Calculated properties

Cu3Te (space group Pm-3m) | CHGNet 0.3.0 (machine-learned potential) | mean atomic volume 15.4 Å³/atom
CaBr₂ (space group Fm3̄m) | PBEsol | mean atomic volume 29.1 Å³/atom; vs experimental value: CaBr2 (Pnnm): volume = 32.74 Å³/atom (diffraction)
Au₃NbSeTe₃ (space group R3m) | evGW0@PBEsol | theoretical minimum direct energy gap 1.759 eV
W₃Hg (space group Pm3̄n) | PBEsol | mean atomic volume 16.3 Å³/atom
Mn₂Fe₃ (space group C2/m) | MACE-MPA-0 (machine-learned potential) | mean atomic volume 11.0 Å³/atom
Sn₄Cd₂SeTe₅ (space group P3m1), in the Sn₄Ge₂SeTe₅ lattice | PET-OMat-S (machine-learned potential) (remark: without LO-TO splitting) | ω_max(Γ) 138 cm^-1
Ba₂AgAs (space group R3̄m) | HSE06 (remark: without LO-TO splitting) | ω_max(Γ) 130 cm^-1
RuP₄ (space group C222₁) | HSE06 | enthalpy of formation -0.58 eV/atom
H₂ScBr₅ (space group P1) | rev-vdW-DF2 (remark: doubtful) | conduction-band effective mass 1.85 m0
Ag2CdGeS2Se2 (space group Fmm2) | optB86b-vdW (remark: doubtful: the gap is so narrow that the bands may be crossed or inverted) | theoretical band-gap energy 0.10 eV
KGeO₆I (space group P312), uniaxial strain ε = +2.4% along [11̄00] | PBEsol0 | theoretical minimum direct energy gap 5.632 eV | energy difference ΔE with respect to the unstrained lattice 4.255 meV per atom | uniaxial stress (+ tensile, − compressive) 3.990 GPa
BaMnAs (space group P4/nmm) | PBEsol | enthalpy of formation -0.57 eV/atom